Simulation summary

Mg6Cd2Ti4O7 (0001) surface (P-3m1)
functional: r2SCAN
remark: on (0001), next to Cd
barrier to splitting gaseous H2 in r2SCAN: 1.29 eV
transition-state energy for splitting H2 in r2SCAN: 1.29 eV
energy of H2's fragments side by side in r2SCAN: 0.29 eV

LiCu2Cd4Ga3S10 (C2)
functional: r2SCAN
volume: 21 Å³ per atom

NH4Mo7S14·3NH3 (P3)
functional: r2SCAN+rVV10
volume: 15 Å³ per atom

Hf2NSe2 (R-3m)
functional: vdW-DF-cx
magnetic moment: 0.0 μB per atom

Cs8Pb7HgBr24 (1-11) surface (P-1)
functional: r2SCAN+rVV10
surface energy: 0.3 J/m²

TlBi5B10O24 (001) surface (P-1)
functional: HSE06, as a correction to r2SCAN+rVV10
ionisation energy by HSE06: 8.93 eV
electron affinity by HSE06: 5.68 eV

MoONH (P3m1)
functional: r2SCAN+rVV10
formation energy: -1.2 eV per atom

Bi12MoO20 (I23)
functional: PBEsol
bulk modulus: 40 GPa

HfMoB4 (P6/mmm)
functional: r2SCAN
magnetic moment: 0.0 μB per atom

ordered BSe0.5S0.5 (R3m), As incorporated on the Se sublattice
functional: the study of a defect (r2SCAN+rVV10, against HSE06's band edges)
defect's formation energy in mid-gap, under the growth that favours it: 0.53 eV

Mn2Co2Al7 (C2/m)
functional: r2SCAN
energy of the cheapest swap of two unlike atoms: 0.05 eV

carborundum (0001) surface (P-3m1)
functional: r2SCAN
surface energy: 3.4 J/m²
measured: SiC (hexagonal, P63mc): mean surface energy 3 J/m²

Li4MgO3 (Imm2)
functional: HSE06
magnetic moment: 0.0 μB per atom

Sc2SbS (Pnma)
functional: r2SCAN
density: 4.58 g/cm³
energy above competing phases: -9 meV/atom
cohesive energy: 5.02 eV/atom
states at Fermi level: 0.36 per eV per atom

manganese orthoarsenate (P21/c)
functional: r2SCAN+U
volume: 13 Å³ per atom
measured: volume 13.01 Å³/atom (293 K, diffraction)

BiB2AsO6 (P1)
functional: r2SCAN
volume: 13 Å³ per atom